diamond-cubic germanium | MS2 | volume: 23 Å³ per atom [lab value: volume = 22.63 Å³/atom (298 K, diffraction)]
orthorhombic GaB$_{3}$N$_{2}$P$_{2}$ (space group Amm2, orthorhombic), at 4.5 GPa | PET-OMat-S (machine-learned potential) | volume: 10 Å³ per atom
fluorite titania (space group Fm$\bar{3}$m, cubic) | DFT-PBE | volume: 9 Å³ per atom [lab value: TiO2 (P42/mnm): volume = 10.38 Å³/atom (diffraction)]
trigonal magnesium germanium nitride (space group P3m1, trigonal) | SevenNet-l3i5 (machine-learned potential) | volume: 12 Å³ per atom
cubic aluminum nitride (space group Fm$\bar{3}$m, cubic) | CHGNet 0.3.0 (machine-learned potential) | volume: 8 Å³ per atom [lab value: AlN (P63mc): volume = 10.43 Å³/atom (diffraction)]
orthorhombic AlTa$_{2}$N$_{3}$ (space group Immm, orthorhombic), at 8 GPa | DFT-PBEsol | volume: 10 Å³ per atom
1T-titanium ditelluride (space group P$\bar{3}$m1, trigonal), -1.6% biaxial strain in the (0001) plane | r2SCAN+rVV10 | volume: 27 Å³ per atom [lab value: unstrained TiTe2 (P-3m1): volume = 26.76 Å³/atom (diffraction)]
orthorhombic AlNiTi (space group Amm2, orthorhombic), +1% uniaxial strain along [010] | MEAM (force field) | volume: 14 Å³ per atom
tetragonal Cu$_{2}$Sc (space group I4/mmm, tetragonal) | PET-OMat-S (machine-learned potential) | volume: 15 Å³ per atom
4H-silicon | DFT-PBE | volume: 20 Å³ per atom [lab value: Si (Fd-3m): volume = 20.02 Å³/atom (298 K, diffraction)]
orthorhombic Co$_{12}$NbTi$_{3}$ (space group Cmmm, orthorhombic), -1.5% biaxial strain in the (010) plane | DFT-PBEsol | volume: 11 Å³ per atom
hexagonal Mo$_{3}$NaSe$_{3}$ (space group P6$_{3}$/m, hexagonal), -1.5% biaxial strain in the (11-20) plane | SevenNet-0 (machine-learned potential) | volume: 21 Å³ per atom
Ti2CuAl (space group Cmmm), +3.6% uniaxial strain along [100] | DFT-r2SCAN | volume: 15 Å³ per atom
rhombohedral BAl$_{7}$P$_{8}$ (space group R3m, rhombohedral) | GFN1-xTB (tight binding) | volume: 20 Å³ per atom
monoclinic ordered Ge$_{0.5}$Si$_{0.5}$O$_{2}$ (space group Cc, monoclinic) | DFT-r2SCAN | volume: 15 Å³ per atom
HfSnSi2O8 (space group I-4m2) | DFT-PBEsol | volume: 11 Å³ per atom
tetragonal Al$_{3}$PAs$_{2}$ (space group I$\bar{4}$m2, tetragonal), +0.75% uniaxial strain along [100] | DFT (LDA) | volume: 22 Å³ per atom
trigonal Cd$_{2}$AsI (space group P3m1, trigonal) | DFT (LDA) | volume: 31 Å³ per atom
tetragonal hafnia | DFT-PBE | volume: 11 Å³ per atom [lab value: HfO2 (P21/c): volume = 11.53 Å³/atom (diffraction)]
RbFe2S3 (space group Cmcm), +0.8% uniaxial strain along [100] | MACE-MPA-0 (machine-learned potential) | volume: 22 Å³ per atom [lab value: unstrained RbFe2S3 (Cmcm): volume = 23.52 Å³/atom (diffraction)]
HoMn4P2 (space group P42/mnm) | DFT-PBE | volume: 13 Å³ per atom
orthorhombic Ga$_{3}$In$_{3}$PAs$_{5}$ (space group Pmm2, orthorhombic), +0.75% uniaxial strain along [001] | DFT-PBEsol | volume: 25 Å³ per atom
Sn3Ge5 (space group P3m1), +1% biaxial strain in the (0001) plane | PET-OMat-S (machine-learned potential) | volume: 29 Å³ per atom
Ba2LaCu3O7 (space group Pmmm), at 2.5 GPa | DFT-PBEsol | volume: 13 Å³ per atom